GLLB-SC gives Ba2CdF2Se2 [P-4m2] an average electron effective mass of 0.36 m_0.
LDA gives HfNi2Si2 [I4/mmm] (remark: doubtful: it includes the strain energy of another functional's geometry) a formation energy of -0.83 eV atom⁻¹.
r²SCAN gives rhombohedral LaGaO3 [R-3c] (+2.4% uniaxial strain along [1-100]) an average volume per atom of 11.9 Å3/atom. Experimentally, unstrained LaGaO3 (R-3c) has a volume of 11.91 Å³/atom (diffraction).
PET-MAD-S 1.6 (machine-learned potential) predicts that AgCdPt3 [P2/m] has a S-wave velocity of the polycrystalline material of 1.701 km/s and an elastic-constant Debye temperature TD of 225.2 K.
r²SCAN gives wurtzite AsGa (biaxially strained by +1.5% in the (11-20) plane) (remark: without LO-TO splitting) a highest Γ-point phonon frequency of 262 cm-1. Experiment gives AsGa (P63mc) a highest zone-centre phonon of 267 cm⁻¹ (nanostructure, Raman scattering at room temperature).
r²SCAN predicts that AgCd2Cl2F4Tl [I4mm] (at a pressure of 1 GPa) has an a-axis lattice constant of 6.071 Å, a lattice parameter c of 10.84 Å, a ρ of 5.684 g/cm³, a ⟨dNN⟩ of 2.355 Å and an Ag-site bond length averaged over the 4 nearest neighbours of 2.529 Å.
PBEsol predicts that TaTe4 [P4/mcc] (uniaxial strain ε = +1.6% along [001]) (remark: without LO-TO splitting) has a highest Γ-point phonon frequency of 180 cm-1.
HSE06 predicts that Ba3HfTi2O9 [P-3m1] has a theoretical bandgap of 3.67 eV.
r²SCAN predicts that CdAlSbSe [R3m] (-3% biaxial strain in the (0001) plane) has an average volume per atom of 27.8 Å3/atom.
PBEsol gives Cl4K2Yb [I4/mmm] an average electron effective mass of 0.43 m_0.
MS1 gives calcite BLuO3 [R-3c] an average volume per atom of 11.4 Å3/atom. In the lab, it shows a volume of 11.31 Å³/atom (diffraction).
MACE-MPA-0 (machine-learned potential) predicts that Ni5Sn [Cmmm] has a formation energy of -0.09 eV atom⁻¹.
LDA predicts that InScTe [P4/nmm] has a near-Fermi-level density of states (DOS, window half-width ≈ 0.4 eV) of 0.792 states/eV per atom.
MACE-MPA-0 (machine-learned potential) gives Ti2Si3C5 [P3m1] (remark: without LO-TO splitting) a highest Γ-point phonon frequency of 719 cm-1.
PBEsol gives AgCdFSe [P4/nmm] (remark: without LO-TO splitting) a highest Γ-point phonon frequency of 298 cm-1.
WC gives Ti5Te [Cmmm] (at 12 GPa) a theoretical bandgap of 0.00 eV.
HSE06 predicts that Mg2Cd3S2Se3 [R3m] (on the lattice of Mg2Zn3S2Se3) has a theoretical bandgap of 2.33 eV.
PBE0 predicts that Al4SiC4 [P63mc] (+1% uniaxial strain along [1-100]) has an average volume per atom of 11.2 Å3/atom. Experiment gives unstrained Al4SiC4 (P63mc) a volume of 11.20 Å³/atom (298 K, diffraction).
PBEsol gives AgBiBr2Cl4Fr2 [I4/mmm] a static εr of 13.4.
EAM (force field) predicts that Ni2PdW [I-4m2] has a lowest optical-branch frequency at the BZ center (negative for an imaginary mode) of 125.1 cm-1.
r2SCAN+D3(BJ) predicts that InZn3GaSe6 [R3m] has a lowest optical-branch frequency at the BZ center (negative for an imaginary mode) of 26.11 cm-1.
optB88-vdW predicts that Hf2NbTiN4 [Pmm2] has a near-Fermi-level density of states (DOS, window half-width ≈ 0.2 eV) of 0.358 states/eV per atom.
r²SCAN predicts that SnSi2Ge [Imm2] has an average volume per atom of 24.0 Å3/atom.
PET-MAD-S 1.6 (machine-learned potential) predicts that CN3Nb2Ta2 [P3m1] has a lowest optical-branch frequency at the BZ center (negative for an imaginary mode) of 95.70 cm-1.